Computed values

Q: What does GGA-PBEsol give for TiSnS4 (I-4, #82)?
A: The stiffness matrix element C13 is 15.38 GPa, the stiffness matrix element C33 is 35.92 GPa, the stiffness matrix element C44 is 13.79 GPa, the Poisson's ratio from the Hill-averaged bulk and shear moduli is 0.228, the speed of sound (longitudinal, polycrystalline) is 2.916 km/s and the speed of sound (shear waves, polycrystal) is 1.731 km/s.

Task: estimate the GGA-PBEsol result for Zr6WPt (I4/mmm, #139).
Answer: stiffness matrix element C33 148.6 GPa, stiffness matrix element C44 56.29 GPa, Poisson's ratio from the Hill-averaged bulk and shear moduli 0.331, speed of sound (longitudinal, polycrystalline) 4.393 km/s, speed of sound (shear waves, polycrystal) 2.207 km/s and θ_D from elastic constants 271.6 K

Q: What does HSE06 hybrid DFT give for ScInS2 (R3m, #160) (-2.4% biaxial strain in the (0001) plane)?
A: The cell parameter a is 3.643 Å, the c lattice constant is 22.86 Å, the density is 4.244 g/cm^3, the average nearest-neighbor distance is 2.703 Å, the shortest S–neighbor distance in the first coordination shell is 2.565 Å and the maximum distance from S to its first-shell neighbors is 2.569 Å.

Task: estimate the HSE06 hybrid DFT result for Y3AlO (Pm-3m, #221) (remark: doubtful: it includes the strain energy of another functional's geometry).
Answer: E_f -1.46 eV per atom

Q: What does GGA-PBEsol give for AlIn3P2AsSb (P1) (+2% uniaxial strain along [010], other dimensions held) (remark: without LO-TO splitting)?
A: The highest optical phonon frequency at Γ is 392 1/cm.

Task: estimate the r2SCAN meta-GGA result for tetragonal perovskite monostrontium ruthenate (I4/mcm, #140) (+2% uniaxial strain along [001]).
Answer: average volume per atom 12.2 A^3/atom
In the lab, unstrained SrRuO3 (Pnma) shows a volume of 12.08 Å³/atom (diffraction).

Q: What does GGA-PBEsol give for La2Y2O4TeSe (Amm2, #38)?
A: The E_f is -3.07 eV per atom.

Task: estimate the GFN1-xTB (tight binding) result for GaAl2P3 (I-4m2, #119) (-1% biaxial strain in the (001) plane).
Answer: energy difference ΔE with respect to the unstrained lattice 1.404 meV atom⁻¹ and average in-plane stress (σ_xx + σ_yy)/2 (tensile > 0) -1.060 GPa